{"compound": "orthorhombic HfTiCu2Ge2", "space_group": "Cmcm, No. 63", "method": "PET-MAD-S 1.6 (machine-learned potential)", "volume [Å³ per atom]": 15.2}
{"compound": "trigonal GeSi2C3", "space_group": "P3m1, No. 156", "method": "rVV10", "volume [Å³ per atom]": 12.2}
{"compound": "tetragonal LaC2", "space_group": "I4/mmm", "method": "MACE-MPA-0 (machine-learned potential)", "volume [Å³ per atom]": 17.2, "lab value": "volume = 16.95 Å³/atom (diffraction)"}
{"compound": "tetragonal RuCoNi2Si8", "space_group": "P4mm, No. 99", "system": "-4.5% isotropic strain within the (100) plane", "method": "DFT-PBEsol", "volume [Å³ per atom]": 12.7}
{"compound": "rhombohedral magnesium tin nitride", "space_group": "R3m, No. 160", "method": "PET-OMAD-S (machine-learned potential)", "volume [Å³ per atom]": 14.1}
{"compound": "HfZrSe4", "space_group": "C2/m", "system": "-1% uniaxial strain along [100]", "method": "PBE+D3(BJ)", "volume [Å³ per atom]": 24.1}
{"compound": "orthorhombic PtSn4", "space_group": "Ccce, No. 68", "system": "+1% isotropic strain within the (001) plane", "method": "DFT-PBEsol", "volume [Å³ per atom]": 23.7, "lab value": "unstrained PtSn4 (Ccce): volume = 23.39 Å³/atom (diffraction)"}
{"compound": "hexagonal HfWN2", "space_group": "P-6m2, No. 187", "method": "SevenNet-0 (machine-learned potential)", "volume [Å³ per atom]": 10.6}
{"compound": "hexagonal tungsten monophosphide", "space_group": "P-6m2, No. 187", "system": "+1.5% isotropic strain within the (0001) plane", "method": "PET-OMat-S (machine-learned potential)", "volume [Å³ per atom]": 14.9, "lab value": "unstrained WP (Pnma): volume = 14.39 Å³/atom (diffraction)"}
{"compound": "tetragonal CaPd2As2", "space_group": "I4/mmm, No. 139", "system": "+3% isotropic strain within the (001) plane", "method": "DFT-r2SCAN", "volume [Å³ per atom]": 19.5}
{"compound": "4H-germanium", "system": "external pressure of 8 GPa", "method": "CHGNet 0.3.0 (machine-learned potential)", "volume [Å³ per atom]": 21.7, "lab value": "Ge (Fd-3m) at ambient pressure: volume = 22.63 Å³/atom (diffraction)"}
{"compound": "cubic calcium dichloride", "space_group": "Fm-3m, No. 225", "method": "AM05", "volume [Å³ per atom]": 24.8, "lab value": "CaCl2 (Pnnm): volume = 28.09 Å³/atom (diffraction)"}